With HSE06 hybrid DFT, we obtain for LiAsTeO<sub>6</sub> (R3, no. 146) a calculated direct band gap of 3.15 eV and a bandgap calculated with spin–orbit coupling (SOC) of 3.12 eV.
In experiments on Na3BiO4 (P2/c), the band gap is 2.61 eV (monoclinic, powder). With HSE06 hybrid DFT, we obtain for Na<sub>3</sub>BiO<sub>4</sub> (P2/c, no. 13) a calculated direct band gap of 2.72 eV.